First-principles data

## La2LuNiAl3Ge2 (Amm2), +1% uniaxial strain along [010]
DFT (r2SCAN) results
unit-cell parameter a: 4.166 Å
unit cell dimension b: 13.06 Å
unit-cell edge length c: 6.962 Å
calculated density: 6.466 g/cm3
nearest-neighbor distance averaged over all atoms: 2.723 Å
minimum first-shell distance around Ni: 2.601 Å

## GePBr (P6₃mc, hexagonal), at 2 GPa
rev-vdW-DF2 results
cell volume per atom: 22 Å^3/atom

## calcite-type FeBO₃, +2% uniaxial strain along [0001]
hybrid DFT (HSE06) results
theoretical energy band gap: 3.5 eV

## Pb2CdS2Se (C2)
DFT (LDA) results
theoretical energy band gap: 0.3 eV

## Li₂MgCdAs₂ (P4̄m2, tetragonal)
MACE-MPA-0+D3(BJ) (machine-learned potential) results
C44: 33.50 GPa
Poisson's ratio (Hill): 0.277
longitudinal sound velocity vl (polycrystalline): 4.859 km/s
vt (polycrystal): 2.700 km/s
elastic Debye temperature θD: 331.7 K

## CaAl₂As₂ (R3̄m, rhombohedral)
N12 results
cell volume per atom: 22 Å^3/atom

## Re₃Se₂Te₄ (P6̄m2, hexagonal)
r2SCAN+SOC results
net magnetic moment μ: 0.2 Bohr magnetons per atom

## SbAl₄BAs₆ (P3m1, trigonal)
r2SCAN+D3(BJ) results
theoretical energy band gap: 0.0 eV

## Cd₂SnZnO₄ (Imm2, orthorhombic)
DFT (r2SCAN) results
cell volume per atom: 17 Å^3/atom

## MoPd8 (I4/mmm), +1.5% biaxial strain in the (001) plane, other dimensions held
GFN1-xTB (tight binding) results
E_strain: 6.698 meV atom⁻¹
average in-plane stress (tensile positive): 4.195 GPa

## CoPd5 (P-6m2), +0.8% biaxial strain in the (0001) plane
r2SCAN+rVV10 results
theoretical energy band gap: 0.0 eV

## YPt₂Ge₂ (P4/nmm, tetragonal)
PET-OMat-S (machine-learned potential) results
lowest ω_opt(Γ) (< 0 if imaginary): 46.18 cm-1

## Sr₂Mn₃Sb₂O₂ (I4/mmm, tetragonal), spins ferromagnetic
DFT (r2SCAN) results
unit-cell parameter a: 4.231 Å
unit-cell edge length c: 20.31 Å
calculated density: 5.624 g/cm3
nearest-neighbor distance averaged over all atoms: 2.525 Å
experiment: Sr2Mn3Sb2O2 (I4/mmm): a = 4.262 Å

## Cu3In2 (P-3m1)
MACE-MPA-0 (machine-learned potential) results
cell volume per atom: 17 Å^3/atom

## Sc2In3YN6 (P3m1)
SevenNet-l3i5 (machine-learned potential) results
E_f: -0.8 eV atom⁻¹

## hexagonal Mn₃Ge (P6₃/mmc, hexagonal), +1.5% uniaxial strain along [0001]
DFT (r2SCAN) results
⟨ε⊥⟩: -0.264 %

## Cs₂PdH₆ (Fm3̄m, cubic)
DFT (r2SCAN) results
harmonic mean of the directional hole effective masses: 2.084 m0
GH: 5.37 GPa
polycrystalline Young's modulus (Hill): 14.18 GPa
C11: 20.17 GPa
C12: 9.74 GPa

## Co₃Ni₇ (Amm2, orthorhombic)
PET-OMat-S (machine-learned potential) results
remark: without LO-TO splitting
maximum zone-center phonon frequency (no LO-TO splitting): 277 cm-1

## CaCu₃O₄ (Cmmm, orthorhombic), -1.5% uniaxial strain along [010], other dimensions held
hybrid DFT (HSE06) results
remark: doubtful
theoretical energy band gap: 2.6 eV

## Ag₂Cu₂AlInGa₂Se₄Te₄ (C2, monoclinic)
hybrid DFT (HSE06) results
theoretical minimum vertical band gap: 1.193 eV

## CdIn4P4S (R3m), -1% biaxial strain in the (0001) plane
DFT (r2SCAN) results
electron band mass: 0.09 m0

## LuBiO₂ (R3̄m, rhombohedral), +1.5% uniaxial strain along [0001], other dimensions held
rMS-RPBEl results
DOS near EF (about ±0.2 eV): 0.126 states/eV per atom

## Ti₂Ta₂N₃ (I4/mmm, tetragonal)
PET-OMat-S (machine-learned potential) results
GH: 157.8 GPa
polycrystalline Young's modulus (Hill): 397.8 GPa
C11: 517.0 GPa
C12: 131.1 GPa
C13: 146.0 GPa
C33: 622.2 GPa

## YAl (Cmcm, orthorhombic)
SevenNet-0 (machine-learned potential) results
GH: 19.40 GPa
polycrystalline Young's modulus (Hill): 52.42 GPa
Poisson's ratio (Hill): 0.351
longitudinal sound velocity vl (polycrystalline): 4.610 km/s
vt (polycrystal): 2.207 km/s
elastic Debye temperature θD: 255.6 K